Computed values

## HfBa₂PoO₆ (R3̄)
DFT (r2SCAN) results
electron DOS mass: 1.82 m_e
lightest principal electron mass: 0.53 m_e
maximum directional electron effective mass: 0.64 m_e
CB to CB+1 separation ΔE at the CBM k-point: 0.25 eV
m*_DOS,h: 0.70 m_e
hole effective mass in the lightest direction: 0.46 m_e

## niobium oxytrichloride (P4̄2₁m)
DFT (r2SCAN) results
E_f: -1.9 eV/atom
experimental value: NbOCl3 (P42/mnm): formation enthalpy -879.5 kJ/mol (298 K)

## TaSn₂GaO₆ (R3)
hybrid DFT (HSE06) results
calculated E_g (direct): 3.16 eV

## Ra2BeCl6 (Fm-3m)
r2SCAN+rVV10 results
cell volume per atom: 24 A^3/atom

## ordered Sn₀.₅Ge₀.₅F₂ (P2₁)
optB86b-vdW results
E_f: -2.3 eV/atom

## AlAuS₂ (I4̄2d)
vdW-DF-cx results
crystallographic density D_x: 5.79 g/cm^3

## PtNaB (Cmce)
DFT (r2SCAN) results
fraction of incident solar radiation absorbed by a flat surface: 50 %
−ε_1/ε_2 at 633 nm: 0.63
optical reflectivity at a wavelength of 633 nm: 52 %
visible light transmission (VLT) at 10 nm film thickness: 49 %
reflectance difference between polarizations at 633 nm: 51 points
intermediate principal plasma energy normalized to the largest: 0.95

## SrLaGaO4 (I4mm), temperature: 300
DFT (r2SCAN) results
κ_L along the highest-κ direction at 300 K (r2SCAN, BTE): 4.17 W m-1 K-1
Tr(κ_L)/3 of the isotopically pure material at 300 K (BTE, r2SCAN functional): 4.07 W m-1 K-1
Γ_4ph/Γ_total of heat-carrying phonons at 300 K (r2SCAN, BTE): 14 %
phonon mean free path at 50% cumulative lattice thermal conductivity at 300 K (BTE, r2SCAN): 45.1 nm

## LuLa₃Se₆ (Pnnm)
r2SCAN+rVV10 results
cell volume per atom: 27 A^3/atom
experimental value: volume 26.68 Å³/atom (193 K, diffraction)

## Sn₂RbCsBr₆ (Amm2)
r2SCAN+rVV10 results
cell volume per atom: 37 A^3/atom

## Ru₂ScSi₂ (I4/mmm)
DFT (r2SCAN) results
magnetization M: 0.0 μ_B/atom

## VLiRb₂O₄ (Cc)
r2SCAN+rVV10 results
cell volume per atom: 16 A^3/atom
experimental value: VLiRb2O4 (Cmc21): volume 17.05 Å³/atom (diffraction)

## PdRb₂P₂ (Cmcm)
r2SCAN+rVV10 results
calculated energy band gap: 1.2 eV

## KBaVO4 (Pnma)
r2SCAN, of the electrons alone, at long wavelengths results
optical index n: 1.787
birefringence Δn: 0.039

## ZrMgHo₂As₄ (P4/mmm)
PBEsol, quasi-harmonic to first order results
average linear thermal expansion coefficient at 300 K (PBEsol): 11.3 ×10⁻⁶ K⁻¹
mean linear CTE (300–1000 K, PBEsol): 11.7 ×10⁻⁶ K⁻¹
mode-averaged Grüneisen parameter at 300 K calculated with the PBEsol functional: 1.61
thermal pressure coefficient αK_T at 300 K (PBEsol): 2.95 MPa/K

## TlBa₃N (P6₃/mmc)
DFT-PBEsol results
cell volume per atom: 34 A^3/atom